Calculated properties

[MACE-MPA-0 (machine-learned potential)] monoclinic ordered Mg0.5Zn0.5O (space group Cm, No. 8): volume per atom = 12.3 A^3/atom
[r²SCAN] brookite TiO2 (space group Pbca): volume per atom = 10.8 A^3/atom; vs experimental value: volume = 10.72 Å³/atom (diffraction)
[GGA-PBEsol] Rh4Sb4SeS3 (space group R3): volume per atom = 18.4 A^3/atom
[BEEF-vdW] Sc4Sb2BiP (space group P-3m1): volume per atom = 24.5 A^3/atom
[PBEsol+D3(BJ)] tetragonal LiHg2TlTe4 (space group I-42m, No. 121): volume per atom = 32.9 A^3/atom
[PET-OMat-S (machine-learned potential)] tetragonal SrPtGe3 (space group I4mm, No. 107), -4.5% equibiaxial strain in (001): volume per atom = 20.2 A^3/atom
[CHGNet 0.3.0 (machine-learned potential)] SiC2N4 (space group Pn-3m): volume per atom = 21.5 A^3/atom
[r²SCAN] rhombohedral Bi6WO12 (space group R-3, No. 148): volume per atom = 15.4 A^3/atom
[r²SCAN] monoclinic LaBi3Mo4N12 (space group C2, No. 5): volume per atom = 16.6 A^3/atom
[GGA-PBEsol] In2AlP3 (space group Cmcm): volume per atom = 19.0 A^3/atom
[GGA-PBEsol] tetragonal TaMnNiRh (space group I-4m2, No. 119), uniaxial strain ε = -0.75% along [001]: volume per atom = 13.1 A^3/atom
[r²SCAN] tetragonal Ti2Rh (space group I4/mmm, No. 139), at 10 gigapascals: volume per atom = 14.4 A^3/atom
[TM] cubic TlPdF3 (space group Pm-3m, No. 221): volume per atom = 15.5 A^3/atom
[r²SCAN] monoclinic Sc4Pd3Au (space group Pm, No. 6): volume per atom = 18.9 A^3/atom
[GGA-PBEsol] rutile RuO2: volume per atom = 10.3 A^3/atom; vs experimental value: volume = 10.46 Å³/atom (diffraction)
[HSE06+D3] monoclinic C3H5AuFN (space group P2_1/m, No. 11): volume per atom = 11.2 A^3/atom
[AM05] AuCu3-type YSn3 (space group Pm-3m): volume per atom = 25.2 A^3/atom
[PET-OMAD-S (machine-learned potential)] rock salt InP, uniaxial strain ε = +1.6% along [110]: volume per atom = 20.5 A^3/atom; vs experimental value: unstrained InP (F-43m): volume = 25.41 Å³/atom (diffraction)
[GGA-PBEsol] tetragonal Zr4PtCu (space group I422, No. 97), -2% equibiaxial strain in (100): volume per atom = 18.7 A^3/atom
[r²SCAN] ε-Ag3Sn (space group Pmmn), -2% biaxial strain in the (100) plane: volume per atom = 18.5 A^3/atom; vs experimental value: unstrained Ag3Sn (Pmmn): volume = 18.49 Å³/atom (diffraction)
[PET-OMat-S (machine-learned potential)] tetragonal Ba3In2O6 (space group I4/mmm, No. 139), -2.4% equibiaxial strain in (001): volume per atom = 17.5 A^3/atom; vs experimental value: unstrained Ba3In2O6 (I4/mmm): volume = 17.33 Å³/atom (diffraction)
[PET-MAD-S 1.6 (machine-learned potential)] R-Nb2O5 (space group C2/m), +1.5% biaxial strain in the (100) plane: volume per atom = 14.3 A^3/atom; vs experimental value: unstrained Nb2O5 (C2/m): volume = 14.64 Å³/atom (diffraction)
[r²SCAN] tetragonal ScPt6Cd (space group P4/mmm, No. 123): volume per atom = 15.9 A^3/atom
[r²SCAN] MnP-type PdSi (space group Pnma): volume per atom = 14.8 A^3/atom; vs experimental value: volume = 14.51 Å³/atom (diffraction)
[r2SCAN+D3(BJ)] monoclinic HfZr3S3Se5 (space group Cm, No. 8): volume per atom = 24.5 A^3/atom
[r2SCAN+D3(BJ)] RuN3O3Br (space group P63mc): volume per atom = 18.4 A^3/atom
[GGA-PBEsol] monoclinic Y4SnWS2 (space group P2/m, No. 10) (remark: doubtful: it relaxed to a cell whose proportions differ from the given one's by over 8%): volume per atom = 22.7 A^3/atom
[HSE] Ti4Co3IrP4 (space group P-43m): volume per atom = 13.7 A^3/atom
[optPBE-vdW] tetragonal FeCoNi2 (space group I4/mmm, No. 139): volume per atom = 11.2 A^3/atom
[r²SCAN] monoclinic ZnC2N2S2 (space group C2/c, No. 15): volume per atom = 17.8 A^3/atom
[GGA-PBEsol] Ti2HfMoC4 (space group C2/m): volume per atom = 10.5 A^3/atom
[GGA-PBEsol] hexagonal AuH (space group P6_3mc, No. 186): volume per atom = 11.5 A^3/atom